Simulation summary

Within HSEsol, Ag$_2$InScO$_4$ [P$\bar{3}$m1] ((0001) plane strained biaxially by -1%) is found to have a calculated direct band gap of 3.136 eV. Within revPBE, AuAsSSe [R3m] (at 3 GPa) is found to have a volume of 24.1 A^3/atom. Within DFT-r2SCAN, SrAl$_2$TiO$_6$ [R32] (at 2.5 GPa) is found to have a direction-averaged hole mass m$_h$ (harmonic mean) of 1.316 m₀. Ta$_3$V$_7$Ge$_6$ [P$\bar{6}$2m] was studied in SevenNet-0 (machine-learned potential), where its elastic modulus C$_{44}$ equals 43.18 GPa. Within DFT-PBEsol, LiScS$_2$ [P$\bar{6}$m2] is found to have a bulk modulus B of 64 GPa. PtMoSeTe3 [P3m1] was studied in DFT (LDA) (remark: doubtful: it includes the strain energy of another functional's geometry), where its formation energy from the elements equals -0.22 eV atom⁻¹. Ti$_2$NbRu$_3$ [P4/mmm] was studied in PET-OMAD-S (machine-learned potential), where its volume equals 14.5 A^3/atom. calcite-type indium(III) borate was studied in DFT-PBEsol, where its cell length a equals 4.856 Å, its c equals 15.45 Å, its ρ equals 5.484 g/cm³, its average nearest-neighbour interatomic distance equals 1.540 Å, its shortest B–neighbor distance in the first coordination shell equals 1.383 Å and its maximum first-shell bond length around boron equals 1.383 Å. When InBO3 (R-3c) is measured, a = 4.78, c = 15.49 Å (G0_1 (calcite type)). Within DFT-PBEsol, HfSi$_3$O$_8$ [Immm] is found to have a ρ of 5.982 g/cm³, an average nearest-neighbour interatomic distance of 1.808 Å, a cell length a of 5.693 Å, a length of lattice vector b of 6.037 Å, a c of 6.313 Å and an average distance from the Hf site to its 6 nearest neighbors of 2.012 Å. Within rSCAN, B2 TiNi [Pm-3m] (at 7.5 GPa) is found to have a density of states within about 0.2 eV of the Fermi energy of 1.174 states/eV per atom and a mean Fermi velocity ⟨v$_F$⟩ of 3.872 10⁵ m/s. Ge$_3$Si$_2$C$_7$ [Cm] was studied in PET-MAD-S 1.6 (machine-learned potential) (remark: without LO-TO splitting), where its top zone-centre optical mode equals 1134 cm⁻¹. TiMoSe$_2$S$_2$ [P$\bar{6}$m2] was studied in DFT-r2SCAN, where its density of states at the Fermi level equals 0.088 states/eV per atom. L12 LaPd3 [Pm-3m] (-1% biaxial strain in the (001) plane) was studied in DFT-PBEsol (remark: without LO-TO splitting), where its top zone-centre optical mode equals 166 cm⁻¹. Within DFT-PBE, a sheet of AsSbSTe$_2$ (strained -2% along both in-plane axes) is found to have an E$_{vac}$ − E$_{CBM}$ of 3.82 eV. h-BN [P63/mmc] (+2% biaxial strain in the (0001) plane, other dimensions held) was studied in GFN1-xTB (tight binding), where its strain energy E$_s$ equals 23.42 meV atom⁻¹ and its direction-averaged in-plane stress σ$_{ip}$ (positive for tension) equals 19.43 GPa. Ti2Re2Se7Te [Pm] was studied in r2SCAN+rVV10, where its calculated E$_g$ equals 0.00 eV. Within PET-OMat-S+D3(BJ) (machine-learned potential), Ge$_3$Hf$_3$N$_8$ [P$\bar{6}$] is found to have a volume of 14.7 A^3/atom. Within r2SCAN+rVV10, Y3BiO4Se2 [Amm2] (+1% biaxial strain in the (010) plane, other dimensions held) is found to have a strain energy E$_s$ of 1.850 meV atom⁻¹ and a direction-averaged in-plane stress σ$_{ip}$ (positive for tension) of 2.025 GPa. Within GFN1-xTB (tight binding), W$_2$S$_3$Se [P$\bar{3}$m1] is found to have a volume of 17.4 A^3/atom. YBa$_2$NbO$_6$ [P4/mmm] was studied in DFT-PBEsol (remark: without LO-TO splitting), where its top zone-centre optical mode equals 756 cm⁻¹. Measurements on YBa2NbO6 (Fm-3m) find a highest zone-centre phonon of 806 cm⁻¹ (powder, Raman). orthorhombic lanthanum dititanate [Cmc2$_1$] was studied in DFT-PBE, where its cell length a equals 3.903 Å, its length of lattice vector b equals 25.84 Å, its c equals 5.672 Å, its ρ equals 5.640 g/cm³, its average nearest-neighbour interatomic distance equals 1.981 Å and its shortest La–neighbor distance in the first coordination shell equals 2.414 Å. Measurements on La2Ti2O7 (monoclinic layered perovskite, P21) find a density of 5.78 g/cm³ (theoretical density from unit cell). stannous selenide (SnSe) [P6$_3$/mmc] was studied in revPBE, where its volume equals 29.1 A^3/atom. As measured, SnSe (Fm-3m) has a volume of 27.27 Å³/atom (diffraction). Ru3PtNiSi5 [P4mm] was studied in PET-OMat-S (machine-learned potential) (remark: without LO-TO splitting), where its top zone-centre optical mode equals 454 cm⁻¹. Within DFT-r2SCAN, hafnium zirconate (HfZrO$_4$) [P$\bar{4}$m2] ((001) plane strained biaxially by +0.8%) is found to have a volume of 11.3 A^3/atom.